DFT results

formula & symmetry & case & method & remark & result & experimental value \\
\hline
Cs3KLi2P2 & Pm & - & hybrid DFT (HSE06) & - & electron effective mass m* 0.24 m_0 & - \\
Ag2In2Se3Te & No. 5 & - & hybrid DFT (HSE06) & - & theoretical direct gap E_g,dir 0.914 eV & - \\
cobalt phosphoselenide (CoPSe) & No. 198 & - & DFT (PBEsol) & without LO-TO splitting & highest optical phonon frequency at Γ 392 1/cm & - \\
indium monosulfide (InS) & No. 160 & - & DFT (LDA) & - & theoretical direct gap E_g,dir 0.586 eV & InS (Pnnm): smallest direct gap = 2.45 eV (single crystal, 290 K, electroreflectance) \\
InGaSe2I2 & No. 8 & (010) plane strained biaxially by -0.75% & DFT (LDA) & - & atomic volume 30.7 Å3/atom & - \\
Hf2GeN & P63/mmc & - & DFT (r2SCAN) & - & unit-cell parameter a 3.244 Å; c lattice constant 13.32 Å; crystallographic density D_x 12.14 g/cc; mean distance to the closest neighbouring atom 2.389 Å; minimum first-shell distance around Hf 2.252 Å; longest Hf–X distance (X = first-shell neighbor) 2.252 Å & - \\
LaNiAl4Ge2 & No. 166 & (0001) plane strained biaxially by -1% & v2-sregTM & - & average DOS within approximately ±0.2 eV of the Fermi level 0.219 states/eV per atom & - \\
Hf3S3SeTe2 & No. 157 & - & vdW-DF3-opt2 & - & atomic volume 25.2 Å3/atom & - \\